Compound; Symmetry; Case; experiment; Theory; Remark; Result
RuCoNiAl3; #99; +1% biaxial strain in the (110) plane; -; rMS-RPBEl; -; "density of states within about 0.2 eV of the Fermi level 0.355 states/eV per atom; energy relative to the unstrained cell 2.939 meV/atom; mean in-plane stress, positive in tension 3.858 GPa"
Y2Ag3; I4/mmm; -; -; DFT-PBEsol; -; resistivity at 300 K 24.9 μΩ cm
BaCu2Si2N; #139; -; -; DFT-r2SCAN; -; "lattice constant a 4.084 Å; lattice constant c 11.89 Å; density 5.600 g/cm³; mean distance to the nearest neighbour 2.142 Å"
Rb2CaMgF6; Fm-3m; at 3 GPa; -; DFT-HSE06; -; "lattice constant a 8.408 Å; density 3.903 g/cm³; mean distance to the nearest neighbour 2.207 Å; shortest distance from Mg to its first shell of neighbours 1.985 Å; longest distance from Mg to its first shell of neighbours 1.985 Å; change in volume -4.384 %"
Ca2AsH; P-3m1; -; -; DFT-PBEsol; -; volume 24.3 Å³/atom
NbW3CN3; P3m1; -; -; r2SCAN+D3(BJ)-ATM; -; volume 10.4 Å³/atom
Sn3CdO4; #38; -; -; DFT (LDA); -; lowest optical phonon at the zone centre (negative if imaginary) 71.06 cm⁻¹
ZrIrCu; Cmcm; at 5 GPa; -; DFT-HSE06; -; calculated band gap 0.00 eV
AgLi2PS4; #121; -; -; HLE17; -; calculated smallest direct gap 3.239 eV
CaMg3Rh4N4; #139; -; -; DFT-PBEsol; -; volume 13.0 Å³/atom
Fe3Al2Si; #164; -; -; DFT-PBEsol; -; lowest optical phonon at the zone centre (negative if imaginary) 214.8 cm⁻¹
CrCo3; #221; -; -; LAK; -; volume 10.7 Å³/atom
ordered Sn0.125Ge0.75Si0.125; #82; +3% biaxial strain in the (001) plane, other dimensions held; -; DFT-PBEsol; -; calculated band gap 0.00 eV
barium trisulfide; #41; -; BaS3 (P-421m): optical gap 2.6 eV (give or take 0.1, at room temperature, from a Tauc plot of transmittance, on a polycrystalline film); GLLB-SC; -; calculated smallest direct gap 2.412 eV
ordered CdS0.6Se0.4; #119; +2% uniaxial strain along [001]; -; SevenNet-l3i5 (machine-learned potential); -; lowest optical phonon at the zone centre (negative if imaginary) 35.78 cm⁻¹
cadmium zirconate; #62; on the lattice of CaZrO3; -; HSE03; -; calculated smallest direct gap 3.739 eV
RePt8; #139; -; -; DFT (LDA); -; volume 14.8 Å³/atom
Mg4IrPdGe2; #187; -; -; HISS; -; density of states within about 0.2 eV of the Fermi level 0.141 states/eV per atom
sodium zinc arsenate; #82; -; -; HSE06+BSE; -; "binding energy of the lowest direct exciton 0.741 eV; energy of the lowest bright exciton 4.506 eV; refractive index at 589 nm with excitons 1.778"
MnGa4; #229; at 2 GPa; -; MACE-MPA-0 (machine-learned potential); -; highest zone-centre vibration of the computed cell 267.4 cm⁻¹
η-Mn3N2; I4/mmm; -1.5% biaxial strain in the (001) plane; -; DFT-PBEsol; doubtful: two programs disagree under PBEsol; mean in-plane stress, positive in tension -5.689 GPa
Ge2Sn; #44; -; -; PET-OMAD-S (machine-learned potential); -; volume 26.5 Å³/atom
Nb2Co; #140; +1.5% biaxial strain in the (110) plane; -; r2SCAN+rVV10; -; "density of states within about 0.2 eV of the Fermi level 0.853 states/eV per atom; energy relative to the unstrained cell 4.827 meV/atom; mean in-plane stress, positive in tension 3.212 GPa"
HfMo2N2; #71; -; -; PET-MAD-S 1.6 (machine-learned potential); without LO-TO splitting; highest zone-center phonon 574 cm-1
K2NiF4-type dicalcium silicate; -; +2% biaxial strain in the (100) plane, other dimensions held; -; DFT-PBEsol; -; static dielectric constant 19.1
Ga3Al3P2Sb4; #156; -; -; DFT-PBEsol; -; formation energy -0.14 eV/atom
Sr3YAl8; #156; -; -; DFT-HSE06; -; calculated band gap 0.00 eV
SnTi2O; #65; -; -; DFT-r2SCAN; -; lowest optical phonon at the zone centre (negative if imaginary) 96.74 cm⁻¹
Au2AgIn; I4/mmm; -; -; DFT-PBEsol; -; elastic Debye temperature 158.9 K
silver diphosphide; #14; +2% biaxial strain in the (100) plane; -; DFT-r2SCAN; without LO-TO splitting; highest zone-center phonon 462 cm-1
α′-CoFe; -; -2.4% biaxial strain in the (110) plane; unstrained CoFe (Pm-3m): volume 11.66 Å³/atom (diffraction); rev-vdW-DF2; -; volume 10.8 Å³/atom
PbGeSTe; #8; -; -; DFT-PBEsol; -; volume 25.9 Å³/atom